Simulation summary

Q: What does r2SCAN meta-GGA give for O₂SSeSr₂ (R3m, no. 160)?
A: The calculated bandgap is 0.9 eV.

Q: What does DFT (PBEsol) give for B1 calcium monoselenide (+3.38% shear strain between [001] and [110])?
A: The calculated bandgap is 1.8 eV.
Experimentally, unstrained CaSe (NaCl type, Fm-3m) has a band gap of 3.85 eV (single crystal, 2 K, indirect, X conduction band to Γ valence band).

Q: What does DFT (PBEsol) give for MoN₂W (P-3m1, no. 164) (+3% uniaxial strain along [1-100], other dimensions held)?
A: The calculated bandgap is 0.0 eV.

Task: estimate the PBE0@PBE result for a sheet of In2SeS.
Answer: calculated bandgap 3.4 eV

Task: estimate the DFT (PBEsol) result for NiAl (P-6m2) (on the lattice of NiPt).
Answer: calculated bandgap 0.0 eV
Experiment gives unstrained NiAl (CsCl structure, Pm-3m) a band gap of 0 eV (metallic, no gap).

Task: estimate the HSEsol result for cuprite (dicopper oxide) (+2.4% biaxial strain in the (111) plane).
Answer: calculated bandgap 2.0 eV
Measurements on unstrained Cu2O (Pn-3m) find a band gap of 2.2 eV (0 K).

Task: estimate the HSE06+D3(BJ) result for HgN₂Si (P3m1, no. 156) (at 10 GPa).
Answer: calculated bandgap 0.0 eV

Task: estimate the HSE06@PBE result for B3 beryllium selenide (+2% uniaxial strain along [110], other dimensions held).
Answer: calculated bandgap 3.4 eV
In experiments on unstrained BeSe (F-43m), the band gap is 4.2 eV.

Task: estimate the r2SCAN meta-GGA result for CoPt₂Si₄Ti (Pm, no. 6) (+1.5% uniaxial strain along [010], other dimensions held).
Answer: calculated bandgap 0.0 eV

Q: What does r2SCAN meta-GGA give for PbSi (F-43m, no. 216)?
A: The calculated bandgap is 0.0 eV.

Q: What does PBE0@PBE give for GeBiSb3Te7 (P3m1) (+0.75% biaxial strain in the (0001) plane) (remark: doubtful: the step to a band edge, which was taken from another method's bands, may not hold here)?
A: The calculated bandgap is 1.0 eV.

Q: What does GW (G0W0 from PBE) give for CdI2-type magnesium dibromide (+0.5% biaxial strain in the (0001) plane)?
A: The calculated bandgap is 6.3 eV.
Measurements on unstrained MgBr2 (P-3m1) find a band gap of 8.2 eV.

Task: estimate the DFT (PBEsol) result for Sr2AuC (Cmcm).
Answer: calculated bandgap 0.0 eV

Q: What does vdW-DF-cx give for α-BeI2 (Ibam) (-0.8% uniaxial strain along [001])?
A: The calculated bandgap is 3.8 eV.

Q: What does GW (G0W0 from PBE) give for CuAu-ordered AlGaN₂ (P-4m2, no. 115) (-2% biaxial strain in the (001) plane)?
A: The calculated bandgap is 4.2 eV.

Task: estimate the DFT (PBEsol) result for CaF2-type nickel disilicide (+1.2% biaxial strain in the (001) plane).
Answer: calculated bandgap 0.0 eV

Task: estimate the r2SCAN meta-GGA result for zinc-blende mercuric selenide (-2.4% biaxial strain in the (111) plane).
Answer: calculated bandgap 0.0 eV
Experiment gives unstrained HgSe (F-43m) a band gap of 0.0 eV (zero-gap material).

Q: What does GW (G0W0 from PBE) give for Mo2SSe2Te (P3m1) (-2.25% uniaxial strain along [0001])?
A: The calculated bandgap is 0.7 eV.

Task: estimate the LAK result for Heusler Fe₂SnTi (+1% biaxial strain in the (001) plane, other dimensions held).
Answer: calculated bandgap 0.7 eV

Task: estimate the HSE06 hybrid DFT result for ScInAl2O6 (P-3m1).
Answer: calculated bandgap 4.4 eV

Q: What does HSE06@PBE give for Na2SrGeS4 (I-42m) (-3% uniaxial strain along [001])?
A: The calculated bandgap is 3.7 eV.
Experimentally, unstrained Na2SrGeS4 (R3c) has an optical gap of 3.8 eV (at an unstated temperature, from the absorption edge).

Task: estimate the HSE06 hybrid DFT result for InLuO₃ (R-3c, no. 167).
Answer: calculated bandgap 3.2 eV

Task: estimate the HSE06 hybrid DFT result for Mg₃O₅Zn₂ (Immm, no. 71).
Answer: calculated bandgap 4.3 eV

Q: What does DFT (PBEsol) give for MgAl4GeN6 (Cm) (on the lattice of MgAl4ZrN6)?
A: The calculated bandgap is 2.6 eV.